DFT results

compound; space group; system; functional; remark; result; measured
Mg2Zn3O5; #44; (010) plane strained biaxially by +1.2%; DFT (PBEsol); -; "lattice parameter a 3.271 Å; cell parameter along the b axis 15.91 Å; unit cell dimension c 4.613 Å; theoretical density 4.492 g/cm3; average nearest-neighbour interatomic distance 1.978 Å; minimum first-shell coordination distance d_min of Zn 1.973 Å"; -
SrCeO3; P3m1; -; MACE-MPA-0 (machine-learned potential); -; ΔH_f -3.27 eV/atom; SrCeO3 (Pnma): formation enthalpy = -3.497 eV/atom (298.15 K, solution calorimetry in HCl + KI)
InAlSb2; P-4m2; -; DFT-LDA; -; cell volume per atom 31.1 Å³/atom; -
SiGa; #119; -; DFT (PBEsol); -; cell volume per atom 16.7 Å³/atom; -
MgZn4O5; #160; -; DFT (PBEsol); -; bulk elastic modulus 139 GPa; -
BiTiO3; Pm-3m; -; DFT (PBE); doubtful: it includes the strain energy of another functional's geometry; ΔH_f -2.01 eV/atom; -
Cd4SSeTe2; #12; -; DFT-LDA; -; ΔH_f -0.36 eV/atom; -
In2S3; #167; (11-20) plane strained biaxially by -1.5%; DFT (PBEsol); -; "E_strained − E_unstrained 3.890 meV/atom; half-trace of the in-plane stress tensor (compression negative) -1.746 GPa"; -
BN; #42; (010) plane strained biaxially by -1.5%; DFT-LDA; -; cell volume per atom 8.6 Å³/atom; unstrained BN (F-43m): volume = 5.91 Å³/atom (diffraction)
SrAl2SnO6; #121; -; r2SCAN meta-GGA; -; "lattice parameter a 5.282 Å; unit cell dimension c 7.402 Å; theoretical density 5.730 g/cm3; average nearest-neighbour interatomic distance 1.981 Å"; -
Pt2Mo-type VNi2; -; -; DFT (PBEsol); -; "DOS within ~0.2 eV of E_F 0.896 states/eV per atom; average Fermi velocity 3.327 10⁵ m/s"; -
LaIrSi3; #107; (001) plane strained biaxially by -3%; optB88-vdW; -; "DOS within ~0.2 eV of E_F 0.295 states/eV per atom; E_strained − E_unstrained 24.31 meV/atom; half-trace of the in-plane stress tensor (compression negative) -7.228 GPa"; -
rock-salt RbF; #225; -; DFT-LDA; -; cell volume per atom 20.0 Å³/atom; volume = 22.43 Å³/atom (diffraction)
MoNiSi; F-43m; -; DFT (PBE); -; net magnetic moment μ 0.49 μB per atom; -
Pb3Si5; #25; (001) plane strained biaxially by -1%; r2SCAN meta-GGA; -; "DOS within ~0.2 eV of E_F 0.220 states/eV per atom; half-trace of the in-plane stress tensor (compression negative) -0.786 GPa"; -
TiPt3Si4; #6; (001) plane strained biaxially by -1.5%; DFT (PBEsol); doubtful: the average over energy may be far from the value at the Fermi level itself, and can even change the other way; DOS within ~0.2 eV of E_F 0.567 states/eV per atom; -
Sn2GeSi5; #8; uniaxial strain ∥ [100]: -2%; DFT (PBEsol); -; "lattice parameter a 14.73 Å; cell parameter along the b axis 4.056 Å; unit cell dimension c 6.969 Å; theoretical density 4.003 g/cm3; average nearest-neighbour interatomic distance 2.425 Å; minimum first-shell coordination distance d_min of Si 2.356 Å"; -
beta-Ge3N4; #176; (0001) plane strained biaxially by -1.5%; DFT (PBE); -; calculated minimum direct energy gap 2.466 eV; -
ZrSiO4; #14; -; MACE-MPA-0+D3(BJ) (machine-learned potential); -; ΔH_f -3.10 eV/atom; ZrSiO4 (phase not stated): formation enthalpy = -2033 kJ/mol (298 K)
Sn5Ge3Si4; #156; uniaxial strain ∥ [1-100]: -3%; DFT (PBEsol); -; σ (uniaxial, tension positive) -2.141 GPa; -
NiSi; #59; -; SevenNet-l3i5 (machine-learned potential); doubtful: it relaxed to a cell whose proportions differ from the given one's by over 8%; relative energy E_rel (reference: P213 structure) -26.96 meV/atom; -
BaLuO2I; #63; -; SevenNet-0 (machine-learned potential); -; cell volume per atom 25.6 Å³/atom; -
NbRu; Cmmm; -; DFT (PBE); -; cell volume per atom 16.0 Å³/atom; NbRu (P4/mmm): volume = 15.88 Å³/atom (diffraction)
Nb3V3GaGe; #146; -; r2SCAN meta-GGA; doubtful: it includes the strain energy of another functional's geometry; ΔH_f -0.25 eV/atom; -